First-principles data

Calculations on AlGaPBi in Cc, monoclinic with MACE-MPA-0 (machine-learned potential) yield a volume of 26.3 A^3/atom. Calculations on Hf2ZnN in R-3m, rhombohedral with PET-OMat-S (machine-learned potential) yield a volume of 15.6 A^3/atom. With r2SCAN meta-GGA, we obtain for Ca2MgNBi in P4/mmm, tetragonal a D_calc of 5.109 g cm⁻³, a nearest-neighbor distance averaged over all atoms of 2.518 angstrom, an average distance from Ca to its 2 nearest neighbors of 2.473 angstrom and an average distance from Mg to its 2 nearest neighbors of 2.175 angstrom. Calculations on NbS2 in R-3m, rhombohedral (-1.5% equibiaxial strain in (0001)) with GFN1-xTB (tight binding) yield a calculated band gap Eg of 0.00 eV. Experimentally, unstrained NbS2 (P63/mmc) has a band gap of 0 eV (a metal, no gap). Calculations on Zn2PN3 in Cmc21 (-2% uniaxial strain along [100]) with DFT (PBEsol) yield a static dielectric constant ε0 of 10.6. With r2SCAN meta-GGA, we obtain for Al5C3N in P63mc, hexagonal (remark: without LO-TO splitting) a highest Γ-point phonon frequency of 894 1/cm. Experimentally, Al5C3N (P63mc) has a highest zone-centre phonon of 855 cm⁻¹ (powder, Raman backscattering). With MACE-MPA-0 (machine-learned potential), we obtain for BaYAuTe3 in Cmcm, orthorhombic a GH of 14.46 GPa, a Young's modulus (Voigt–Reuss–Hill average) of 38.06 GPa, a Poisson's ratio (Voigt–Reuss–Hill average) of 0.316, a longitudinal acoustic velocity (polycrystalline average) of 2.793 km/s, a transverse wave speed cT in a polycrystalline solid of 1.448 km/s and an elastic-constant Debye temperature TD of 151.4 K. Calculations on RbBaAs in P63/mmc, hexagonal with DFT-LDA yield an effective mass of electrons of 0.14 m_e. With r²SCAN+SOC, we obtain for BaSr3Cl4Br4 in I4mm, tetragonal a volume of 32.3 A^3/atom. With SevenNet-l3i5 (machine-learned potential), we obtain for Hf3NbCN3 in Pm-3m, cubic (remark: without LO-TO splitting) a highest Γ-point phonon frequency of 557 1/cm. Calculations on AgZnPO4 in I-4, tetragonal with r²SCAN+D3(BJ) yield a volume of 14.0 A^3/atom. In the lab, AgZnPO4 (P21/c) shows a volume of 14.08 Å³/atom (296 K, diffraction). Calculations on C54 TiSi2 with HSEsol yield a volume of 13.6 A^3/atom. When it is measured, the volume is 14.14 Å³/atom (diffraction). With PBEsol+D3(BJ)-ATM, we obtain for MgGa2Se4 in P-42m, tetragonal a C33 of 53.70 GPa, a C44 of 23.41 GPa, a Poisson's ratio (Voigt–Reuss–Hill average) of 0.303, a longitudinal acoustic velocity (polycrystalline average) of 3.874 km/s, a transverse wave speed cT in a polycrystalline solid of 2.060 km/s and an elastic-constant Debye temperature TD of 237.9 K. With PET-OMAD-S (machine-learned potential), we obtain for GaSiP in R3m, rhombohedral a volume of 20.1 A^3/atom. With r2SCAN meta-GGA, we obtain for YGe2 in P6/mmm, hexagonal a minimum optical phonon frequency ω_min at the Γ point (imaginary modes negative) of 50.18 1/cm. Calculations on CsLiZnO2 in I-4m2, tetragonal with AFQMC yield an E_coh of 3.571 eV atom⁻¹.